Calculated properties

compound	symmetry	case	measured	theory	result
CsCo2(PO4)2	I222	-	-	r2SCAN meta-GGA	atomic volume 19.7 Å3/atom
Hf4Re3Co	Im-3m, No. 229	-	-	r2SCAN meta-GGA	magnetization M 0.00 Bohr magnetons per atom
BaCaSn	Pnma, No. 62	start: r²SCAN	-	G₀W₀@r2SCAN	minimum direct band gap Eg (G0W0 on r2SCAN) 0.81 eV; energy difference between the lowest direct and fundamental quasiparticle gaps (G₀W₀, r²SCAN starting point) 0.06 eV
RbLu2Br7	P21/m	-	-	DFT (PBE)	calculated smallest valence-to-conduction band separation at the same k-point 3.79 eV
VBrCl	Pbcm, No. 57	-	-	r2SCAN+U+rVV10	maximum local magnetic moment 2.47 μ_B; saturation magnetisation μ_0M_s 0.00 T; energetic preference for ferromagnetism over the lowest-lying alternative ordering -119 meV per magnetic atom
LuHO (lutetium oxyhydride)	P4/nmm, No. 129	-	-	r2SCAN meta-GGA	calculated band gap Eg 2.19 eV
CoNi2Be5	P4/mmm, No. 123	-	-	r2SCAN meta-GGA	atomic volume 8.4 Å3/atom
CsLuHfO4	P-1, No. 2	-	-	r2SCAN meta-GGA	calculated band gap Eg 4.15 eV
orthorhombic zinc tin nitride	Pna21, No. 33	-	-	r2SCAN meta-GGA	calculated density 6.54 g/cm^3; signed distance to the hull of all other phases (positive above) -71 meV atom⁻¹; cohesive energy per atom 3.67 eV atom⁻¹
Ba3Co3O8	P21/m, No. 11	-	-	r2SCAN+U	atomic volume 14.0 Å3/atom
Ca(OH)2·H2O	Cm, No. 8	-	-	r2SCAN+rVV10	calculated density 2.11 g/cm^3; signed distance to the hull of all other phases (positive above) 22 meV atom⁻¹; cohesive energy per atom 4.17 eV atom⁻¹
LiTaNb	Cmme, No. 67	-	-	r2SCAN meta-GGA	ΔHf 0.07 eV atom⁻¹
HgWO4	C2/c	-	volume 13.47 Å³/atom (295 K, diffraction)	DFT (PBE)	atomic volume 14.6 Å3/atom
Ti3Mo2S2	Imm2, No. 44	-	-	r2SCAN meta-GGA	ΔHf -0.89 eV atom⁻¹
Cr3GaC	Pm-3m, No. 221	-	-	r2SCAN meta-GGA	magnetization M 1.48 Bohr magnetons per atom
Mg5CdBi4	R3m, No. 160	-	-	r2SCAN meta-GGA	atomic volume 29.1 Å3/atom